Calculations on Pd incorporated on the Co sublattice (PdCo) in gamma′-TiCo3 (1/24 substitution) with DFT-PBEsol yield an a-axis length of 3.566 angstrom, an avg. dopant–NN distance (12 neighbors) of 2.578 angstrom and a change in average atomic volume of 1.564 %.
With DFT-r2SCAN, we obtain for Zr2WTi2C5 (space group R3m) an a-axis length of 3.173 angstrom and a cell parameter along the c axis of 38.86 angstrom.
With DFT-PBEsol, we obtain for Sr2AgGe2 (space group #12) an a-axis length of 11.13 angstrom, a b-axis lattice constant of 4.629 angstrom and a cell parameter along the c axis of 11.25 angstrom.
With DFT-r2SCAN, we obtain for Pt substituting for Rh (next to 10 Ir and 2 Rh) in Ir5Rh3 (space group Cmmm) (1 in 12) an a-axis length of 7.658 angstrom, a b-axis lattice constant of 7.670 angstrom, a cell parameter along the c axis of 3.829 angstrom, an avg. dopant–NN distance (12 neighbors) of 2.727 angstrom and a change in average atomic volume of 0.347 %.
Calculations on B8 BaO with DFT-HSE06 yield an a-axis length of 3.781 angstrom, a cell parameter along the c axis of 6.592 angstrom, a calculated density of 6.237 g cm⁻³, an avg. NN distance rNN of 2.735 angstrom and an O–neighbour distance averaged over the 6 closest atoms of 2.735 angstrom. In experiments on BaO (rock salt, Fm-3m), the density is 5.992 g/cm³ (298 K, X-ray density).
Calculations on TiNb3CN3 (space group #221) with DFT-r2SCAN yield an a-axis length of 4.393 angstrom.
Calculations on FeB-type HfSi (space group Pnma) with DFT-r2SCAN yield an a-axis length of 6.858 angstrom, a b-axis lattice constant of 3.772 angstrom, a cell parameter along the c axis of 5.221 angstrom, a calculated density of 10.16 g cm⁻³, an avg. NN distance rNN of 2.576 angstrom and a Hf–neighbour distance averaged over the 7 closest atoms of 2.744 angstrom. Measurements on it find a = 6.889, b = 3.772, c = 5.223 Å (diffraction, on the paper's own axes) and a density of 10.27 g/cm³ (FeB type).
With DFT-r2SCAN, we obtain for Pd incorporated on the Al sublattice (PdAl) in MoSi2-type Au2Al (1/9 substitution) an a-axis length of 3.281 angstrom, a cell parameter along the c axis of 9.152 angstrom, an avg. dopant–NN distance (14 neighbors) of 2.948 angstrom and a change in average atomic volume of 0.250 %.
With DFT-PBEsol, we obtain for AgZnGa (space group #156) an a-axis length of 2.904 angstrom, a cell parameter along the c axis of 6.537 angstrom, a calculated density of 8.454 g cm⁻³, an avg. NN distance rNN of 2.725 angstrom and a Ga–neighbour distance averaged over the 12 closest atoms of 2.834 angstrom.
With DFT-r2SCAN, we obtain for Ag substituting for Cu in CuF3 (space group P6322) (1 in 6) an a-axis length of 4.758 angstrom, a cell parameter along the c axis of 4.523 angstrom, an avg. dopant–NN distance (6 neighbors) of 2.024 angstrom and a change in average atomic volume of 4.516 %.
Calculations on Ga incorporated on the Si sublattice (GaSi) in HfNi4Si2 (space group #136) (1/8 substitution) with DFT-r2SCAN yield an a-axis length of 6.900 angstrom, a cell parameter along the c axis of 3.653 angstrom, an avg. dopant–NN distance (6 neighbors) of 2.353 angstrom and a change in average atomic volume of 0.786 %.
Calculations on MgSc4PdCu2 (space group #166) with DFT-r2SCAN yield an a-axis length of 4.705 angstrom and a cell parameter along the c axis of 23.24 angstrom.